Q: What does DFT-LDA give for trigonal Cr2N (space group P-31m)?
A: The formation energy per atom is -0.68 eV per atom.
Experiment gives it a formation enthalpy of -125.52 kJ/mol (298 K).

Task: estimate the r2SCAN, corrected for spin-orbit coupling result for LaTe3 (space group Cmcm).
Answer: formation energy per atom -1.24 eV per atom

Task: estimate the vdW-DF2 result for zircon-type YbVO4.
Answer: formation energy per atom -3.06 eV per atom

Q: What does r2SCANh give for orthorhombic alpha-CuSCN?
A: The formation energy per atom is 0.12 eV per atom.

Q: What does B3LYP give for tetragonal CsInCl3 (space group I4/m)?
A: The formation energy per atom is -1.64 eV per atom.

Task: estimate the revTPSS result for Zn4Si2O7(OH)2·H2O (space group Imm2).
Answer: formation energy per atom -1.65 eV per atom
Measurements on it find a formation enthalpy of -3865 kJ/mol for Zn4Si2H4O10 (298.15 K, melt solution calorimetry).

Task: estimate the r2SCAN meta-GGA result for cubic SrB6 (space group Pm-3m).
Answer: formation energy per atom -0.53 eV per atom
In the lab, it shows a formation enthalpy of -50.4 kcal/mol (298 K).

Task: estimate the BEEF-vdW result for orthorhombic YAu3 (space group Pmmn).
Answer: formation energy per atom -0.72 eV per atom

Q: What does r2SCAN+rVV10 give for cubic LiH (space group Fm-3m)?
A: The formation energy per atom is -0.48 eV per atom.
In the lab, LiH (Fm-3m) shows a formation enthalpy of -90.54 kJ/mol (powder, 298.15 K, National Bureau of Standards evaluation of thermochemical measurements).

Q: What does DFT (PBE) give for Eu2W3O12 (space group C2/c)?
A: The formation energy per atom is -2.44 eV per atom.

Task: estimate the SCAN result for orthorhombic LaScO3 (space group Pnma).
Answer: formation energy per atom -3.88 eV per atom

Q: What does B3LYP give for cubic ZnCr2Se4 (space group Fd-3m)?
A: The formation energy per atom is -0.90 eV per atom.

Q: What does B3LYP give for paramelaconite (Cu4O3)?
A: The formation energy per atom is -0.73 eV per atom.

Q: What does r2SCAN meta-GGA give for monoclinic K2Si2O5 (space group Cc)?
A: The formation energy per atom is -2.73 eV per atom.
Experiment gives it a formation enthalpy of -2508.7 kJ/mol (monoclinic, 298 K).

Task: estimate the AM05 result for rhombohedral BiI3 (remark: it relaxed far from the starting structure).
Answer: formation energy per atom -0.47 eV per atom
Experiment gives it a formation enthalpy of -150.6 kJ/mol (298 K).

Task: estimate the r2SCAN meta-GGA result for perovskite GdScO3.
Answer: formation energy per atom -3.81 eV per atom